Simulation summary

Compound	Space group	Case	Theory	Calculated energy band gap [eV]	measured
LiAgCSe3	Cc	3 GPa	BLYP+D3	1.1	-
3R-MoSe2	R3m	-	GW (G0W0@PBE)	1.0	MoSe2 (R3m): optical gap 1.54 eV (nanostructure, 1 layer, photoluminescence)
yttrium tantalate (YTaO4)	P21	-	PBE0@PBE	5.7	YTaO4 (phase not stated): optical gap 5.2 eV (luminescence excitation spectrum)
ReTe2	Pa-3	-	LDA (VWN)	0.0	-
titania (anatase)	-	-	PBEsol	2.1	band gap 3.2 eV (anatase, bulk value)
ordered MoS0.5SeTe0.5	P3m1	P3m1 ordering, 4% unlike pairs	HSE03	0.5	-
Cs2NaScBr6	Fm-3m	lattice parameters set to Cs2NaScI6 values	WC	3.2	-
NbWS4	P-3m1	-	SCAN	0.0	-